Simulation summary

Experiment gives undoped Lu2O5Si (C2/c) an optical gap of 6.6 eV (8 K). hybrid DFT (HSE06) predicts that the Se$_{\mathrm{O}}$ defect (site 2 of 5) in X1-Lu$_2$O$_5$Si (1/20 substitution) has a computed widest gap in the density of states around E$_F$ of 5.213 eV and a computed energy separation between the highest filled and lowest empty states of 5.213 eV. DFT (r2SCAN) predicts that ZrCo4Cu (space group F-43m) has a density of states within about 0.4 eV of the Fermi energy of 0.915 states/eV per atom, a spin polarization near the Fermi level of -56.62 % and a largest local spin magnetic moment μ$_{spin}$ of 1.696 μB. DFT (r2SCAN) predicts that an Al$_3$Co$_4$Fe(110) slab (space group P4/mmm, tetragonal) (film 6.0 angstroms in thickness) (remark: doubtful) has a surface formation energy of 2.41 J/m². BEEF-vdW gives HfZr3CN3 (space group P4mm) a density of states within about 0.2 eV of the Fermi energy of 0.305 states/eV per atom. HSEsol predicts that a neutral Sr vacancy (site 1 of 3) in Sr3TiRuO7 (space group I4mm) (48-atom cell) has a total magnetic moment per cell of 10 μB and a largest local spin magnetic moment μ$_{spin}$ of 1.616 μB. DFT (PBEsol) predicts that Cr$_2$O$_8$Sr$_3$ (space group C2, monoclinic) has a compression modulus of 90 GPa. DFT (PBEsol) predicts that ordered Cd$_{0.25}$Zn$_{0.75}$S$_{0.75}$Te$_{0.25}$ (space group Cm, monoclinic) has an arithmetic mean of the Voigt and Reuss shear moduli of 24.29 GPa, a Young's modulus (Voigt–Reuss–Hill average) of 64.36 GPa, a Poisson's ratio (Hill) of 0.325, a longitudinal wave speed c$_L$ in a polycrystal of 4.370 km/s and a polycrystalline transverse sound velocity of 2.225 km/s. DFT-LDA gives a neutral Se-on-Ga antisite in ZrGaSe (space group P4/nmm) (24-atom cell) a density of states within about 0.4 eV of the Fermi energy of 0.339 states/eV per atom. BEEF-vdW predicts that CFe$_7$InN (space group F$\bar{4}$3m, cubic) has a total magnetic moment per atom of 1.56 μB per atom. PET-OMAD-S (machine-learned potential) gives an Al$_8$Cu(100) slab (space group I4/mmm, tetragonal) (film 8.4 angstroms in thickness) a surface formation energy of 1.12 J/m². rev-vdW-DF2 gives the Rb$_{\mathrm{Ba}}$ defect in Ba$_2$MgO$_6$Te (space group Fm$\bar{3}$m, cubic) (1/8 substitution) (remark: doubtful: it includes the strain energy of another functional's geometry) a substitutional energy of 4.62 eV. vdW-DF2 predicts that the (111) surface of Pd6BBi2 (space group Fm-3m) (9.6 Å film) (remark: doubtful: it includes the strain energy of another functional's geometry) has a surface formation energy of 0.47 J/m².